Calculated properties

Within r²SCAN+D3(BJ), C4H5IN2O [#2] is found to have a hole effective mass m_h* harmonically averaged over directions of 3.133 m_0.

Within LDA, BaPbTeO6 [#149] (remark: doubtful) is found to have a hole effective mass m_h* harmonically averaged over directions of 5.053 m_0.

Within r2SCAN, In2GaAlS4 [#82] is found to have a hole effective mass m_h* harmonically averaged over directions of 0.545 m_0.

Mg3Hg2SeTe4 [#160] ((0001)-plane biaxial strain: +2%, cell clamped out of plane) was studied in r2SCAN, where its hole effective mass m_h* harmonically averaged over directions equals 0.208 m_0, its energy difference ΔE with respect to the unstrained lattice equals 7.539 meV atom⁻¹ and its average in-plane stress (tensile positive) equals 1.770 GPa.

WS2 [P-6m2] (at 4.5 GPa) was studied in mTASK, where its hole effective mass m_h* harmonically averaged over directions equals 0.761 m_0. When WS2 (single layer, P63/mmc) is measured, the hole mass is 0.4 m_e (monolayer, film, 110 K, ARPES).

Within LDA, C8H7IO2Ru [#2] (remark: doubtful) is found to have a hole effective mass m_h* harmonically averaged over directions of 9.270 m_0.

Within r2SCAN, K2HfCu2S4 [C2/m] (remark: doubtful: the gap is so narrow that the bands may be inverted) is found to have a hole effective mass m_h* harmonically averaged over directions of 0.765 m_0.

ZnAl4As4S [#160] was studied in vdW-DF, where its hole effective mass m_h* harmonically averaged over directions equals 0.329 m_0.

CaNaAuGeS4 [#5] was studied in r2SCAN, where its hole effective mass m_h* harmonically averaged over directions equals 0.957 m_0.

Within r2SCAN, Zn5S3Se2 [#160] (under uniaxial strain of -1.5% in the [0001] direction) is found to have a hole effective mass m_h* harmonically averaged over directions of 0.422 m_0, an energy difference ΔE with respect to the unstrained lattice of 1.838 meV atom⁻¹ and a longitudinal stress in uniaxial tension (+) or compression (−) of -1.786 GPa.

Within AM05, spinel lithium molybdate (remark: doubtful) is found to have a hole effective mass m_h* harmonically averaged over directions of 1.711 m_0.

C10H10Ru [#62] (+3% [100]/[001] shear strain) was studied in rVV10, where its hole effective mass m_h* harmonically averaged over directions equals 4.543 m_0, its energy difference ΔE with respect to the unstrained lattice equals 0.258 meV atom⁻¹ and its shear stress component equals 0.309 GPa.

HfSnO4 [#115] (external pressure of 9 GPa) was studied in r2SCAN, where its hole effective mass m_h* harmonically averaged over directions equals 1.541 m_0.

Within TASK, copper aluminum ditelluride (CuAlTe2) [#40] is found to have a hole effective mass m_h* harmonically averaged over directions of 0.361 m_0.

Within BLYP, HfTi3O8 [#71] is found to have a hole effective mass m_h* harmonically averaged over directions of 2.572 m_0.

AgSbF4 [#31] was studied in AM05 (remark: doubtful), where its hole effective mass m_h* harmonically averaged over directions equals 5.573 m_0.

RbGaHf2O6 [#123] was studied in PBEsol (remark: doubtful), where its hole effective mass m_h* harmonically averaged over directions equals 1.804 m_0.

Within HSE06+D3, nitrogen (N) [#194] (-2% biaxial strain parallel to (0001)) (remark: doubtful) is found to have a hole effective mass m_h* harmonically averaged over directions of 3.387 m_0.

Within LAK, Ca4Hf3O10 [#139] is found to have a hole effective mass m_h* harmonically averaged over directions of 1.407 m_0.

MgZn5STe3Se2 [#6] was studied in PBEsol, where its hole effective mass m_h* harmonically averaged over directions equals 0.233 m_0.

Within r2SCAN, Mg2CdZnO4 [#156] ((0001)-plane biaxial strain: +2.4%, cell clamped out of plane) is found to have a hole effective mass m_h* harmonically averaged over directions of 1.085 m_0, an energy difference ΔE with respect to the unstrained lattice of 11.83 meV atom⁻¹ and an average in-plane stress (tensile positive) of 5.828 GPa.

Within r2SCAN, CsAlS2 [#15] (under uniaxial strain of -1.5% in the [010] direction) is found to have a hole effective mass m_h* harmonically averaged over directions of 1.978 m_0, an energy difference ΔE with respect to the unstrained lattice of 0.490 meV atom⁻¹ and a longitudinal stress in uniaxial tension (+) or compression (−) of -0.299 GPa.

Cs4RbAuO2Te [#123] (using the Cs4RbAuO2Se cell parameters) was studied in rSCAN (remark: doubtful), where its hole effective mass m_h* harmonically averaged over directions equals 1.733 m_0.

C6F8O4 [P-1] (-3% uniaxial strain along [100]) was studied in r²SCAN+D3(BJ) (remark: doubtful), where its hole effective mass m_h* harmonically averaged over directions equals 7.264 m_0.